In experiments on Cu2HgSnSe4 (I-42m), the volume is 24.25 Å³/atom (diffraction). With DFT-r2SCAN, we obtain for Cu2HgSnSe4 (Amm2) an atomic volume of 24.9 Å³/atom.
Calculations on Tl2SeBr6 (I4/m, no. 87) with PET-OMat-S (machine-learned potential) yield an atomic volume of 33.8 Å³/atom.
Calculations on NiCu2 (P-3m1, no. 164) with EAM (force field) yield an atomic volume of 11.6 Å³/atom.
Calculations on TlSe-type In0.5Ga0.5Se with DFT-PBEsol yield an atomic volume of 24.8 Å³/atom.